Calculated properties

Zr6Ni16Si7 G-phase | r²SCAN | electrical resistivity at 300 K: 71 micro-ohm cm
Sc5SiS4 [I4/m] | r²SCAN | electrical resistivity at 300 K: 22 micro-ohm cm
Nb4GaSnC2 [P-6m2] | PBEsol with spin–orbit coupling | electrical resistivity at 300 K: 23 micro-ohm cm
Zr3C2O [C2/m] | r²SCAN | electrical resistivity at 300 K: 18 micro-ohm cm
PdAu2Zn2 [R-3m] | PBEsol with spin–orbit coupling | electrical resistivity at 300 K: 9 micro-ohm cm
BaPt3Cu2 [P6/mmm] | PBEsol with spin–orbit coupling | electrical resistivity at 300 K: 32 micro-ohm cm
inverse perovskite Sc3AlN | r²SCAN | electrical resistivity at 300 K: 23 micro-ohm cm [observed: Sc3AlN (Pm-3m): resistivity = 41.2 μΩ cm (single crystal, film, 295 K)]
ordered BaMg2.5Zn2.5 [Pmmm] | r²SCAN | electrical resistivity at 300 K: 27 micro-ohm cm
Sc3Se2S2 [C2/m] | r²SCAN | electrical resistivity at 300 K: 33 micro-ohm cm
NbMnCo4 [F-43m] | GGA-PBEsol | electrical resistivity at 300 K: 38 micro-ohm cm
YRh2Ge2 [I4/mmm] | r²SCAN | electrical resistivity at 300 K: 26 micro-ohm cm
Zr6ON [R32] | r²SCAN | electrical resistivity at 300 K: 150 micro-ohm cm
Rh2Al5 [P63/mmc] | r²SCAN | electrical resistivity at 300 K: 23 micro-ohm cm
V4AuGaC2 [P-6m2] | PBEsol with spin–orbit coupling | electrical resistivity at 300 K: 20 micro-ohm cm
Sr2Mg3Zn2 [C2/m] | r²SCAN | electrical resistivity at 300 K: 24 micro-ohm cm
Y3Rh2PdSn3 [P-62m] | PBEsol with spin–orbit coupling | electrical resistivity at 300 K: 31 micro-ohm cm